β-gallium oxide (C2/m, no. 12), based on the r2SCAN crystal structure by r2SCANh -> calculated band gap 3.94 eV; vs observed: band gap 4.85 eV (β, approximate)
triclinic iron pyroborate (P1̄, no. 2) by PBE0 -> calculated band gap 4.28 eV; vs observed: band gap 3.6 eV (absorption edge from diffuse reflectance)
monoclinic calcium metavanadate (C2/m, no. 12), based on the r2SCAN crystal structure by CAM-B3LYP -> calculated band gap 7.74 eV
MgCr2O4 (Fd-3m) by MS2 -> calculated band gap 3.04 eV; vs observed: MgCr2O4 (Fd-3m): band gap 3.1 eV (nanostructure)
cubic potassium zinc fluoride by HSEsol -> calculated band gap 6.27 eV
rhombohedral thallium arsenic selenide (R3m, no. 160), geometry optimized at the r²SCAN+rVV10 level by r2SCANh -> calculated band gap 1.19 eV; vs observed: band gap 1.3 eV
defect chalcopyrite cadmium indium telluride (I4̄, no. 82), geometry optimized at the r²SCAN+rVV10 level by HISS -> calculated band gap 1.95 eV; vs observed: band gap 1.15 eV (indirect)
InPS4 (I-4) by LAK -> calculated band gap 3.06 eV; vs observed: band gap 3.44 eV
hexagonal Pr₃Ga₃Ge₂O₁₀S₃ (P6̄2c, no. 190), based on the r2SCAN crystal structure by PBE0 (remark: 4f levels left out) -> calculated band gap 5.27 eV
aragonite (calcium carbonate) by PBE0 -> calculated band gap 7.04 eV
orthorhombic BaHgSe₂ (Pmc2₁, no. 26), geometry optimized at the r²SCAN+rVV10 level by G0W0@r2SCAN -> calculated band gap 1.87 eV; vs observed: band gap 1.56 eV (optical diffuse reflectance spectroscopy)
cubic mercury chromium sulfide (Fd3̄m, no. 227), based on the r2SCAN crystal structure by PBE0 -> calculated band gap 1.68 eV; vs observed: optical gap 1.4 eV (spinel, 298 K)